DFT results

BaAuZn$_{2}$Si (space group No. 107) by DFT-PBEsol => second-order elastic constant C$_{33}$ 105.7 GPa, second-order elastic constant C$_{44}$ 43.41 GPa, polycrystalline Poisson's ratio ν (Hill average) 0.298, longitudinal wave velocity of the polycrystalline aggregate 3.877 km/s, polycrystalline transverse sound velocity 2.081 km/s, elastic-constant Debye temperature T$_{D}$ 251.9 K
FePtSi (space group No. 194), on the lattice of FeNiSi by rev-vdW-DF2 => magnetic moment per atom 0.01 μB per atom
CsCuCoS$_{2}$ (space group No. 119), +4.5% uniaxial strain along [001] by MACE-MPA-0 (machine-learned potential) => mean atomic volume 22.0 Å³ per atom
Zr$_{2}$CoAu$_{3}$ (space group No. 99) by DFT-r2SCAN => mean atomic volume 17.8 Å³ per atom
B$_{2}$SbAs (space group No. 115) by mBJ => harmonic average of the effective mass of holes over crystal directions 0.263 m₀
SrZnC2O6 (space group R-3) by PBEsol+D3 => E$_{form}$ -2.05 eV/atom
CsRbMgI4 (cesium rubidium magnesium iodide) (space group Cmcm) by PET-MAD-S 1.6 (machine-learned potential) => polycrystalline transverse sound velocity 1.296 km/s, elastic-constant Debye temperature T$_{D}$ 120.4 K
GeBi$_{2}$Se$_{2}$Te$_{2}$ (space group No. 166) by HSE12s => mean density of states in a window of roughly ±0.2 eV centred on E$_{F}$ 0.401 states/eV per atom
Zn$_{3}$P$_{2}$O$_{8}$ (space group No. 2), -2.25% uniaxial strain along [010] by N12 => electron band mass 0.46 m₀
CuTe (space group No. 136) by DFT-r2SCAN => E$_{form}$ -0.04 eV/atom [expt.: CuTe (Pmmn): formation enthalpy = -23.6 kJ/mol (powder, 298 K, emf)]
Zr$_{2}$TiV$_{6}$Mn$_{3}$ (space group No. 71), -1% uniaxial strain along [001] by DFT-r2SCAN => mean atomic volume 14.1 Å³ per atom
BaP$_{3}$ (space group No. 14) by DFT-HSE06 => calculated direct band gap 2.231 eV, median optical transition energy 4.847 eV
Sc$_{2}$GaF$_{9}$ (space group No. 164), -3.6% uniaxial strain along [0001], other dimensions held by DFT-PBEsol => σ$_{uniaxial}$ (tensile > 0) -5.003 GPa
Ruddlesden–Popper Sr$_{4}$Ti$_{3}$O$_{10}$, +3% shear strain between [110] and [001] by DFT-HSE06 => average nearest-neighbor distance ⟨d$_{NN}$⟩ 2.096 Å, minimum distance from Ti to its nearest neighbors 1.932 Å, longest Ti–neighbour distance in the first coordination sphere 1.987 Å
Cu$_{2}$ZnSnS$_{2}$Se$_{2}$ (space group No. 5) by PET-OMAD-S (machine-learned potential) => shear modulus (VRH average) 25.83 GPa, aggregate Young's modulus Y (VRH) 68.93 GPa, polycrystalline Poisson's ratio ν (Hill average) 0.334, longitudinal wave velocity of the polycrystalline aggregate 4.429 km/s, polycrystalline transverse sound velocity 2.211 km/s, elastic-constant Debye temperature T$_{D}$ 267.9 K
In6N4PAs (space group P3m1) by DFT-r2SCAN => mean atomic volume 19.0 Å³ per atom